HoNiGe3 (space group #65) by DFT-r2SCAN → average imaginary part of the interband relative permittivity (800–2500 nm) 26
Sr2AgGa (space group #123) by DFT-r2SCAN → reflection dip wavelength λ_dip 680 nm, reflectance at the dip minimum 52 %
MgAg3Ga3 (space group #148) by DFT-r2SCAN → Vzz(Mg) 2.32 ×10²¹ V/m², EFG asymmetry (Mg) 0.00, size of the Mg NMR quadrupolar coupling CQ 11.2 MHz, highest NQR transition frequency for Mg 3.35 MHz, Vzz(Ag) 6.10 ×10²¹ V/m², EFG asymmetry (Ag) 0.75
LaZrSbO6 (space group #163) by DFT-r2SCAN → mean La Bader volume 19.5 Å³, mean Zr Bader volume 10.2 Å³, mean Sb Bader volume 8.9 Å³, mean O Bader volume 15.4 Å³
LaFeAl3 (space group #221) by DFT-r2SCAN → 3p-projected electron count per Al site in the occupied bands 1.9, barycentre of the filled part of the Al 3p band referenced to the Fermi energy -2.99 eV
C4H10AuO2PSe2 (space group #45) by r2SCAN+rVV10 → C44 8.5 GPa, C55 6.3 GPa, C66 6.9 GPa
KAsSe2 (space group #9) by r2SCAN+rVV10 → cell volume per atom 30 Å³ per atom; vs lab value: KAsSe2 (P1): volume = 30.79 Å³/atom (diffraction)
Na2Co(CO3)2 (space group P-1) by r2SCAN+U → electron mass 2° off the a-axis 46 m0
Ta3PdCu (space group I4mm) by DFT-r2SCAN → DOS at EF with SOC 0.57 per eV per atom
Pb2TiO4 (space group #62) by DFT-r2SCAN → mean Pb Bader volume 23.4 Å³, mean Ti Bader volume 8.8 Å³, mean O Bader volume 17.2 Å³
CsCuRu2O8 (space group #148), 99Ru Mössbauer spectroscopy by DFT-r2SCAN → isomer shift at Ru nuclei with respect to a metallic Ru absorber 0.60 mm/s, Ru Mössbauer quadrupole coupling constant e²qQ 0.43 mm/s, Vzz(Ru) 5.50 ×10²¹ V/m², EFG asymmetry (Ru) 0.00
C10H8Br2CdN2 (space group Pban) by r2SCAN+rVV10 → bulk modulus B0 21 GPa
Cs2WBr4F2 (space group #139) by r2SCAN+U+rVV10 → conduction-band effective mass parallel to the ab plane 14 m0, electron mass parallel to the c-axis 9.3 m0
MnHfSe3 (space group #40) by r2SCAN+rVV10 shifted to the HSE06 gap → static refractive index n(0) 2.92, ε_inf 8.52, refractive index at 589 nm 3.51, zero-frequency electronic birefringence Δn(0) 0.278, birefringence Δn at 589 nm 0.473, absorption threshold for vertical transitions at α = 1 μm⁻¹ 1.99 eV
spinel MnCr2S4 (space group Fd-3m) by DFT-r2SCAN → Nv at 300 K 9.4e+20 per cm³, spacing between the uppermost valence band and the next one of like spin 0.00 eV, absolute energy difference between the majority- and minority-spin VBMs 0.00 eV
BaCu2Si2 (space group #139) by DFT-r2SCAN → cell volume per atom 19 Å³ per atom